Formula; Symmetry; Case; measured; Method; Average volume per atom [Å³ per atom]
orthorhombic tantalum pentoxide; Pmmn; at 5 GPa; Ta2O5 (Pmmm) at ambient pressure: volume 12.73 Å³/atom (diffraction); hybrid DFT (HSE06); 13.5